Calculated properties

Formula	Symmetry	Case	measured	Functional	Calculated band gap [eV]
Br2ClGe3I6Rb3	No. 8	-0.75% biaxial strain in the (001) plane	-	HSE06@PBE	0.97
C2HfSi	No. 156	on the lattice of TiSiC2	-	rSCAN	1.17
HfCO4	Pmmm	at 5 GPa	-	rSCAN	0.00
TiSiO4	P63	on the lattice of GeSiO4	-	GGA-PBE	4.35
CuRb5Se3	No. 189	+3% biaxial strain in the (11-20) plane, other dimensions held	-	GGA-PBE	0.27
HfO8Ti3	No. 21	-3% biaxial strain in the (001) plane	-	GLLB-SC	4.33
AgBrClLi	No. 156	+1% biaxial strain in the (10-10) plane	-	r²SCAN	2.52
CsCuI3	No. 194	on the lattice of CsMnI3	-	HSE	0.00
GaN	-	-	band gap 3.5 eV (wurtzite, 300 K)	r²SCAN	2.35
BaHfO6SnSr	No. 216	-	-	GGA-PBE	3.46
cubic AgIn5S8	-	+2% biaxial strain in the (001) plane	unstrained AgIn5S8 (alloy, Fd-3m): band gap 1.84 eV (ellipsometry)	SCAN	0.38
CaHfO8Ta2	No. 3	-1.6% uniaxial strain along [001]	-	HSE06@PBE	5.98